Simulation summary

Sr2Ga2S5 in Pbca by r2SCAN+rVV10 => computed VBM–CBM gap 3.1 eV
MgHgTe2 in I-42d, temperature: 900, bands: hse06, carriers: electrons, doping: 19 by r2SCAN's bands fitted to HSE06's (with spin-orbit coupling) => bandgap of the input band structure (HSE06 with SOC) 1.29 eV
Fe2(C2O4)(HPO4)2·4H2O in P2_1/c by r2SCAN+U => B_0 36 GPa
Y2MoO6 in C2/c by r2SCAN => computed Kane energy parameter of the lowest vertical band-to-band transition 0.00 eV
CuAlSeS in I212121, temperature: 600, carriers: holes, doping: 19 by r2SCAN's bands with HSE06's correction to the gap (with spin-orbit coupling) => computed SOC-corrected band gap 2.63 eV
alpha-Sr2CrO4 in I4/mmm, element: Cr by PBEsol+U+V (U and V by linear response) => PBEsol+U+V max. site moment 1.71 Bohr magnetons
Y3InO6 in Ia-3 by r2SCAN0 => computed VBM–CBM gap 5.1 eV [observed: Y1.5In0.5O3 (alloy, Ia-3): band gap = 4.7 eV (film, UV-vis transmission)]
In2TeSe4 in I4/m, (100) facet by r2SCAN+rVV10 => surface energy 0.4 J m-2
Zr3IrN in Cmcm by r2SCAN+rVV10 => B_0 188 GPa
ZnAlAsS in R3m by Boltzmann equation in r2SCAN+rVV10 => relative coherence contribution to the lattice thermal conductivity at 300 K (BTE, r2SCAN) 1.00 %, ratio of maximum to minimum directional lattice thermal conductivity at 300 K from the Boltzmann transport equation with the r2SCAN functional 1.05, minimum over directions of the lattice thermal conductivity κ_l at 300 K from r2SCAN Boltzmann transport 18.87 W/mK, mean fractional phonon linewidth at T = 300 K from r²SCAN Boltzmann transport calculations 1.00 %, average lattice thermal conductivity at 300 K (r2SCAN+rVV10) 19.5 W/mK
W3NiB3 in Cmcm, (130) facet, no spin by r2SCAN => E_vac − E_F 5.0 eV
LaCu3Si2 in C2/m by r2SCAN => volumetric mass density 6.53 g/cm^3, E_hull (compound itself excluded from the hull) 53 meV/atom, cohesive energy 4.62 eV per atom, DOS at the Fermi level 0.31 per eV per atom
Al17O21N3 in P1 by r2SCANh (remark: without LO-TO splitting) => highest Γ-point phonon frequency 936 cm⁻¹
CaV2O6 in C2/m by HSE06 => computed VBM–CBM gap 4.5 eV
GdTe3 in Cmcm by r2SCAN => magnetic moment per atom 0.0 μ_B/atom
TcSi in P213, (100) surface by r2SCAN => surface energy 2.5 J m-2
γ2-Mn5Al8 by r2SCAN => B_0 87 GPa
Ga5As3Se3 in Pmm2 by HSE06 with spin-orbit coupling => ΔE_g (smallest vertical gap minus band gap, HSE06 with SOC) 0.00 eV, HSE06 band gap reduction due to spin-orbit coupling 0.02 eV
Cd5OS4 in I-4m2 by r2SCAN+rVV10 => V/N 23 Å^3/atom
Pt3Si2 in Cmcm by G₀W₀@r2SCAN => G0W0 electron lifetime at 2 eV 12.8 fs, electron IMFP at 2 eV (G0W0) 8.3 nm, electron IMFP at 5 eV (G0W0) 2.1 nm, G0W0 hole lifetime at 2 eV 12.9 fs, hole λ_inel (2 eV, G₀W₀) 3.3 nm
Si3C in P-4m2 by r2SCAN => volumetric mass density 2.72 g/cm^3, E_hull (compound itself excluded from the hull) 412 meV/atom, DOS at the Fermi level 0.07 per eV per atom
MnVO4 in Cmcm, temperature: 300 by r2SCAN+U (remark: without scattering by spins) => lattice thermal conductivity along the most conductive direction at 300 K (BTE, r2SCAN+U) 7.11 W/mK, orientation-averaged κ_ph at 300 K with all elements monoisotopic (Boltzmann transport, r2SCAN with a Hubbard U correction) 6.45 W/mK, lattice thermal conductivity along the a axis at 300 K from the Boltzmann transport equation with r2SCAN+U 7.11 W/mK, lattice contribution to the thermal conductivity along b at 300 K (Peierls–Boltzmann equation, r2SCAN with a Hubbard U correction) 5.19 W/mK, c-axis lattice thermal conductivity at 300 K from the Boltzmann transport equation with r2SCAN+U 7.04 W/mK
Sc3AuO in Imma, temperature: 300 by r2SCAN+rVV10 => relative weight of four-phonon processes in the scattering of heat-conducting phonons at 300 K (r2SCAN Boltzmann transport) 6.5 %, phonon mean free path at which the normalized cumulative κ_L reaches 0.5 (BTE with r2SCAN, T = 300 K) 25.9 nm
Cu2InGaTe4 in I-4, temperature: 300, mass of: Ga, mass: 27.0 by Boltzmann equation in r2SCAN+rVV10, with Ga's mass set to 27 => relative coherence contribution to the lattice thermal conductivity at 300 K (BTE, r2SCAN, one element's mass changed) 0.89 %, Γ_4ph/Γ_total of heat-carrying phonons at 300 K (r2SCAN, BTE, mass of one element changed) 16.8 %, phonon MFP at 50% κ_L accumulation at 300 K from the r2SCAN BTE with the atomic mass of one element modified 166.1 nm, κ_L along a at 300 K (BTE, r2SCAN, one element's mass modified) 8.54 W/mK, κ_L along b at 300 K (r2SCAN, phonon BTE, modified mass for one element) 8.54 W/mK, phonon thermal conductivity in the c direction at 300 K from the BTE with r2SCAN force constants and one element assigned a different mass 7.89 W/mK
AgSbTe in Pnma, temperature: 300 by Boltzmann equation in r2SCAN+rVV10 (remark: without scattering by electrons) => average κ_L at 300 K (BTE, r2SCAN) 1.02 W/mK, smallest principal value of the lattice thermal conductivity tensor at 300 K from r²SCAN with van der Waals interactions 0.77 W/mK, ratio of maximum to minimum directional lattice thermal conductivity at 300 K from the Boltzmann transport equation with the r2SCAN functional 1.80
MgNi3Si2 in Imm2 by r2SCAN => formation enthalpy -0.5 eV per atom
ScIr2Si2 in I4/mmm by r2SCAN => V/N 16 Å^3/atom
Mg2CdZnSe4 in I-42m by r2SCAN => formation enthalpy -1.1 eV per atom
AgMgInTe3 in Cm by HSE06 => computed smallest valence-to-conduction band separation at the same k-point 1.20 eV
WRh2Zn in P4/mmm by r2SCAN => V/N 14 Å^3/atom
Sr2PbO4 in Cmce by HSE06 => optical dielectric constant 3.96, lowest optical phonon frequency ω_opt(Γ) -82 cm⁻¹, maximum zone-center phonon frequency with LO-TO splitting 661 cm⁻¹
LiInGe2O6 in C2/c, (110) surface by r2SCAN => ionization potential 7.7 eV